First-principles data

carborundum (SiC) [P3m1, No. 156]; GFN1-xTB (tight binding); volume: 11.9 Å³ per atom; vs experiment: SiC (R3m): volume = 10.34 Å³/atom (diffraction)
cubic perovskite cesium strontium trifluoride; PET-OMat-S (machine-learned potential); volume: 22.5 Å³ per atom
Cd1 Hg1 S4 Zn2 [Cm, No. 8], at 1.5 GPa; DFT-r2SCAN; volume: 22.0 Å³ per atom
strontium aluminum niobate (Sr2AlNbO6) [P4/mmm, No. 123]; optB88-vdW; volume: 12.3 Å³ per atom